Simulation summary

Compound, Symmetry, Case, Method, Remark, Result, experiment
Sr2IrO4, I4/mmm, -, r²SCAN+D3(BJ), -, magnetic moment 0.1 μB per atom, "Sr2IrO4 (I41/acd): saturation moment per atom = 0.0071 μB (polycrystal, 5 K, weak ferromagnet, value at 70 kOe, magnetometry)"
Al4Si2SeS, P1, -, r²SCAN+D3(BJ), doubtful: it includes the strain energy of another functional's geometry, formation energy -0.4 eV per atom, -
Sr3Al2O6, I4/mmm, -, HSE06 hybrid DFT, -, electron effective mass 0.58 electron masses, -
HfZr2PdNi3P4, Pm, -, PBEsol+DMFT, -, calculated band gap 0.0 eV, -
PuH3, P6_3/mmc, -, DFT (PBEsol), -, volume 10 Å³ per atom, -
Al8N2AsP3Sb2, C2, -, DFT (PBEsol), -, onset of strong absorption (10 per μm) 1.908 eV; reflectance at 589 nm 39.53 %; refractive index at 589 nm 4.214; extinction coefficient at 589 nm 0.830; refractive index at 193 nm 1.363; extinction coefficient at 193 nm 2.510, -
MgLa2Co2, Cmmm, -1.2% uniaxial strain along [001], SevenNet-l3i5 (machine-learned potential), -, volume 24 Å³ per atom, -
TiNBr, R-3m, biaxially strained by -0.75% in the (0001) plane, r²SCAN+D3(BJ), -, "hole mass (harmonic mean over directions) 0.997 m_e; energy relative to the unstrained cell 1.495 meV/atom; mean in-plane stress, positive in tension -1.867 GPa", -
NbPd2Al, P6_3/mmc, -, DFT (PBEsol), -, volume 16 Å³ per atom, -
Hf2PtSi2, C2/m, -, r²SCAN+rVV10, -, density of states within about 0.2 eV of the Fermi level 0.412 states/eV per atom, -
ScO2, C2/m, "under biaxial strain of +2.4% in the (001) plane, other dimensions fixed", HSE06 hybrid DFT, -, calculated band gap 5.1 eV, -
Rb2Se5, C2/m, in the unit cell of K2Se5, WC, doubtful: the gap is so narrow that the bands may be inverted, electron effective mass 0.21 electron masses, -
PbCdSe2, P3m1, under an applied pressure of 4 GPa, DFT-LDA, -, calculated smallest direct gap 1.200 eV, -
21H-SiC, P3m1, -3% biaxial strain in the (0001) plane, DFT-LDA, -, calculated band gap 1.4 eV, unstrained SiC (phase not stated): band gap = 3.0 eV (298 K)
BaAgGa6, P4/mmm, -, r2SCAN meta-GGA, -, volume 21 Å³ per atom, -
ZrNiGe4, P4/mmm, "under biaxial strain of +2% in the (001) plane, other dimensions fixed", r2SCAN meta-GGA, -, "density of states within about 0.2 eV of the Fermi level 0.431 states/eV per atom; energy relative to the unstrained cell 9.075 meV/atom; mean in-plane stress, positive in tension 4.143 GPa", -
C3H12GaN, R3m, -, rev-vdW-DF2, -, volume 9 Å³ per atom, "volume = 9.78 Å³/atom (150 K, diffraction)"
V7Cu, Im-3m, -, HSE06 hybrid DFT, -, calculated band gap 0.0 eV, -
Pd2Sn, Cmc2_1, -, DFT (PBEsol), -, elastic Debye temperature 250.4 K, -
Ni3Pt5Si4, I-42m, "I-42m-ordered, unlike-pair fraction 75%", DFT (PBEsol), -, density of states within about 0.4 eV of the Fermi level 0.390 states/eV per atom, -
HfTa2Si2, P4/mbm, -, WC, -, calculated band gap 0.0 eV, -
NiAgAl3, Cm, -, PET-OMat-S (machine-learned potential), -, volume 15 Å³ per atom, -
Ta4W2Mo3, P-3m1, -, DFT (PBEsol), -, volume 16 Å³ per atom, -
Mg2HfZrN4, P2/m, biaxially strained by +1% in the (001) plane, HSE06 hybrid DFT, -, volume 11 Å³ per atom, -